DFT results

With GGA-PBEsol, we obtain for cubic Mo1 Nb1 (Pm3̄m, #221) (-3% strain along [110], no Poisson relaxation) (remark: doubtful: differences from other cells or methods may come from unequal k-meshes, smearings or other settings; without LO-TO splitting) a top zone-centre optical mode of 273 cm^-1. Calculations on tetragonal ordered NbW₀.₂Mo₀.₈ (P4/mmm, #123) with HSE06 hybrid DFT (remark: without LO-TO splitting) yield a top zone-centre optical mode of 269 cm^-1. With GGA-PBEsol, we obtain for UCd (P4/mmm) (remark: without LO-TO splitting) a top zone-centre optical mode of 150 cm^-1. With PET-OMat-S+D3(BJ) (machine-learned potential), we obtain for orthorhombic C₂H₆Br₅SeTa (Cmc2₁, #36) (external pressure of 4 GPa) (remark: without LO-TO splitting) a top zone-centre optical mode of 3133 cm^-1. With EAM (force field), we obtain for trigonal Co2 Fe3 Pt1 (P3̄m1, #164) (remark: without LO-TO splitting) a top zone-centre optical mode of 294 cm^-1. Calculations on orthorhombic Al1 Eu2 Pd2 (Fdd2, #43) with PET-OMat-S (machine-learned potential) (remark: without LO-TO splitting) yield a top zone-centre optical mode of 302 cm^-1. With r2SCAN meta-GGA, we obtain for tetragonal Bi1 Ti1 Zr1 (P4/nmm, #129) (remark: without LO-TO splitting) a top zone-centre optical mode of 222 cm^-1. With r2SCAN+D3(BJ), we obtain for C6Cl4O2 (P21/c) (at 4.5 GPa) (remark: without LO-TO splitting) a top zone-centre optical mode of 1718 cm^-1. Experimentally, C6Cl4O2 (P21/c) at ambient pressure has a highest zone-centre phonon of 1690 cm⁻¹ (powder, FTIR absorption). Calculations on rhombohedral F6 Mo1 Ra1 (R3̄m, #166) with GGA-PBEsol (remark: without LO-TO splitting) yield a top zone-centre optical mode of 602 cm^-1. Calculations on monoclinic Cl2 Mg2 O1 S1 (C2, #5) with rev-vdW-DF2 (remark: without LO-TO splitting) yield a top zone-centre optical mode of 717 cm^-1. Calculations on hexagonal Cs4 Na2 P1 Sb1 (P6̄m2, #187) with GGA-PBEsol (remark: without LO-TO splitting) yield a top zone-centre optical mode of 158 cm^-1. Calculations on trigonal Li1 Na1 S4 Ta2 (P3̄m1, #164) with rVV10 (remark: without LO-TO splitting) yield a top zone-centre optical mode of 412 cm^-1. With r2SCAN+D3(BJ), we obtain for triclinic C₁₀H₁₂P₂ (P1̄, #2) (remark: without LO-TO splitting) a top zone-centre optical mode of 3182 cm^-1. With EAM (force field), we obtain for monoclinic Ta6 W1 (C2/m, #12) (remark: without LO-TO splitting) a top zone-centre optical mode of 170 cm^-1. Calculations on tetragonal Hf1 Nb1 Sn1 Ti1 (P4mm, #99) with PET-OMAD-S (machine-learned potential) (remark: without LO-TO splitting) yield a top zone-centre optical mode of 241 cm^-1. With PET-MAD-S 1.6 (machine-learned potential), we obtain for monoclinic S3 Si1 Tl2 (C2/m, #12) (remark: without LO-TO splitting) a top zone-centre optical mode of 556 cm^-1.